Simulation summary

Q: What does r2SCAN meta-GGA give for orthorhombic uranium tantalum oxide UTaO5 in Pma2?
A: The volume is 14 Å³ per atom.

Task: estimate the r2SCAN meta-GGA result for tetragonal TiVMn3 intermetallic in P4/nmm.
Answer: volume 14 Å³ per atom

Task: estimate the r2SCAN+D4 result for GaGeTe2 in P3m1.
Answer: volume 30 Å³ per atom

Task: estimate the r2SCAN+rVV10 result for monoclinic manganese nickel germanide MnNi4Ge in C2/m.
Answer: volume 11 Å³ per atom

Q: What does r2SCAN meta-GGA give for MnIr2Ga4 in I41/a?
A: The volume is 17 Å³ per atom.

Task: estimate the r2SCAN meta-GGA result for TlCoO3 in Pnma.
Answer: volume 10 Å³ per atom

Q: What does r2SCAN meta-GGA give for D019 VCo3?
A: The volume is 11 Å³ per atom.
Experimentally, VCo3 (P6/mmm) has a volume of 11.21 Å³/atom (diffraction).

Q: What does DFT-LDA give for rhombohedral Mg8Zr2As3Se7 in R3m?
A: The volume is 20 Å³ per atom.

Task: estimate the r2SCAN+U result for orthorhombic cesium cobalt oxide Cs5Co2O7 in Fmmm.
Answer: volume 26 Å³ per atom

Task: estimate the r2SCAN+D4 result for orthorhombic (N3S4)(Br3) in Cmcm.
Answer: volume 26 Å³ per atom

Task: estimate the r2SCAN+rVV10 result for trigonal barium calcium phosphide BaCa2P2 in P-3m1.
Answer: volume 31 Å³ per atom

Task: estimate the r2SCAN meta-GGA result for trigonal NaCo2O4H in P-3m1.
Answer: volume 8 Å³ per atom

Task: estimate the r2SCAN meta-GGA result for TaWRe in P4mm.
Answer: volume 16 Å³ per atom

Q: What does r2SCAN meta-GGA give for tetragonal magnesium iron fluoride MgFeF6 in P42nm?
A: The volume is 12 Å³ per atom.

Q: What does r2SCAN+U give for orthorhombic zinc cobalt vanadium oxide ZnCoVO4 in Imma?
A: The volume is 11 Å³ per atom.

Task: estimate the GGA-PBE result for vacancy-ordered double perovskite Rb2PdCl6.
Answer: volume 30 Å³ per atom
Experiment gives Rb2PdCl6 (Fm-3m) a volume of 27.69 Å³/atom (diffraction).

Task: estimate the r2SCAN+U result for triclinic barium molybdenum oxide Ba2Mo5O10 in P-1.
Answer: volume 16 Å³ per atom

Task: estimate the GGA-PBE result for monoclinic Li7Sn3 intermetallic in P21/m.
Answer: volume 18 Å³ per atom
In the lab, it shows a volume of 18.36 Å³/atom (diffraction).

Q: What does r2SCAN+U give for triclinic manganese aluminum oxide MnAl3O6 in P1?
A: The volume is 9 Å³ per atom.

Task: estimate the r2SCAN+rVV10 result for Rb3Sb7 in R3.
Answer: volume 48 Å³ per atom

Task: estimate the GGA-PBE result for orthorhombic hafnium iron antimonide HfFeSb in Pnma.
Answer: volume 18 Å³ per atom

Task: estimate the r2SCAN meta-GGA result for monoclinic La2Mn2O5N in C2.
Answer: volume 12 Å³ per atom

Task: estimate the r2SCAN+U result for monoclinic lithium iron tungsten oxide LiFeW2O8 in C2/c.
Answer: volume 11 Å³ per atom
In experiments on it, the volume is 10.78 Å³/atom (diffraction).

Task: estimate the r2SCAN+U result for CsBa2Cr2F11 in I4/mmm.
Answer: volume 17 Å³ per atom
As measured, CsBa2Cr2F11 (I4/mmm) has a volume of 17.24 Å³/atom (293 K, diffraction).

Task: estimate the r2SCAN+U+rVV10 result for cubic cesium manganese vanadium iodide Cs2MnVI6 in Fm-3m.
Answer: volume 38 Å³ per atom

Task: estimate the GGA-PBE result for hexagonal hafnium niobium tin boride HfNbSnB in P63mc.
Answer: volume 18 Å³ per atom

Q: What does r2SCAN+rVV10 give for monoclinic palladium platinum bromide PdPtBr4 in C2/c?
A: The volume is 25 Å³ per atom.

Q: What does r2SCAN+rVV10 give for tetragonal gadolinium copper antimonide Gd2CuSb4 in P-4m2?
A: The volume is 25 Å³ per atom.

Task: estimate the GGA-PBE result for LiAlO2 in P63mc.
Answer: volume 8 Å³ per atom
Experiment gives LiAlO2 (P41212) a volume of 10.43 Å³/atom (345 K, diffraction).

Task: estimate the GGA-PBE result for monoclinic chromium tungsten oxide CrWO4 in C2/m.
Answer: volume 11 Å³ per atom

Q: What does r2SCAN+rVV10 give for Sr2IrH5 in I4mm?
A: The volume is 14 Å³ per atom.

Q: What does GGA-PBE give for LaLu2BiO6 in Pmn21?
A: The volume is 15 Å³ per atom.